Simulation summary

Task: estimate the DFT (PBEsol) result for orthorhombic ScPtCu in #63.
Answer: bulk modulus K 147 GPa

Q: What does PET-OMAD-S (machine-learned potential) give for orthorhombic ZrPdSi in #62?
A: The bulk modulus K is 156 GPa.

Q: What does PET-MAD-S 1.6+D3(BJ) (machine-learned potential) give for monoclinic Al2S2Te in #12?
A: The bulk modulus K is 29 GPa.

Task: estimate the DFT-LDA result for GaAlSe2 in P-6m2.
Answer: bulk modulus K 32 GPa

Q: What does SOGGA give for In2Ga3P4Sb in R3m?
A: The bulk modulus K is 70 GPa.

Task: estimate the MACE-MPA-0 (machine-learned potential) result for AgAlSnS4 in I-4.
Answer: bulk modulus K 30 GPa

Q: What does DFT (PBEsol) give for MgInNO in Pmc21?
A: The bulk modulus K is 119 GPa.

Task: estimate the PET-OMAD-S (machine-learned potential) result for trigonal ordered Cs0.5Rb0.5Te0.5Se0.5 in #156.
Answer: bulk modulus K 13 GPa

Q: What does DFT (PBEsol) give for tetragonal IrCu in #141?
A: The bulk modulus K is 271 GPa.

Q: What does PET-OMat-S (machine-learned potential) give for tetragonal TiCo4Al3 in #139?
A: The bulk modulus K is 177 GPa.

Q: What does DFT (PBEsol) give for rhombohedral KNa2Au3As2 in #166?
A: The bulk modulus K is 34 GPa.

Q: What does HSE06 hybrid DFT give for V2MoMn in F-43m?
A: The bulk modulus K is 254 GPa.

Task: estimate the DFT (PBEsol) result for LaLu5WO12 in P1.
Answer: bulk modulus K 150 GPa

Q: What does MACE-MPA-0 (machine-learned potential) give for trigonal HfTiBS in #164?
A: The bulk modulus K is 154 GPa.

Task: estimate the PET-OMAD-S (machine-learned potential) result for orthorhombic PtRh2 in #63.
Answer: bulk modulus K 287 GPa
As measured, Rh0.66Pt0.33 (fcc solid solution, Fm-3m) has a bulk modulus of 259 GPa (300 K, synchrotron XRD in diamond anvil cell).

Task: estimate the DFT (PBEsol) result for rhombohedral LuTlSe2 in #166.
Answer: bulk modulus K 47 GPa

Q: What does HSE12s give for rhombohedral CrAlH6 in #148?
A: The bulk modulus K is 27 GPa.

Q: What does DFT (PBEsol) give for orthorhombic ordered Ga0.5Al0.5As0.75Sb0.25 in #35?
A: The bulk modulus K is 65 GPa.

Q: What does r2SCAN meta-GGA give for cubic ZrSi in #225?
A: The bulk modulus K is 116 GPa.

Task: estimate the HSE06 hybrid DFT result for rhombohedral Ti2CuAl3 in #166.
Answer: bulk modulus K 124 GPa

Task: estimate the HSE06 hybrid DFT result for LiZn2GaS4 in I-42m.
Answer: bulk modulus K 61 GPa

Q: What does DFT (PBEsol) give for cubic TiCo4Ga in #216?
A: The bulk modulus K is 179 GPa.

Q: What does HSE06 hybrid DFT give for tetragonal MgSc2Zr in #123?
A: The bulk modulus K is 60 GPa.

Q: What does PET-OMat-S (machine-learned potential) give for orthorhombic V5Fe3 in #65?
A: The bulk modulus K is 194 GPa.

Task: estimate the DFT-LDA result for cubic IrCuAl2 in #225.
Answer: bulk modulus K 196 GPa

Task: estimate the DFT (PBEsol) result for tetragonal ordered Ta0.5Nb0.5Pt4 in #83.
Answer: bulk modulus K 283 GPa

Task: estimate the DFT (PBEsol) result for In4Al3N7 in R3m.
Answer: bulk modulus K 157 GPa

Q: What does HSE06 hybrid DFT give for cubic CdLaAuGa in #216?
A: The bulk modulus K is 70 GPa.

Task: estimate the PET-MAD-S 1.6 (machine-learned potential) result for monoclinic Pb3SnTe4 in #12.
Answer: bulk modulus K 39 GPa

Q: What does PET-OMAD-S (machine-learned potential) give for rhombohedral GaAlTe3 in #155?
A: The bulk modulus K is 56 GPa.

Q: What does SevenNet-l3i5 (machine-learned potential) give for Na4AuIBrCl in P2/m?
A: The bulk modulus K is 17 GPa.

Q: What does r2SCAN meta-GGA give for cubic RhBiS in #198?
A: The bulk modulus K is 119 GPa.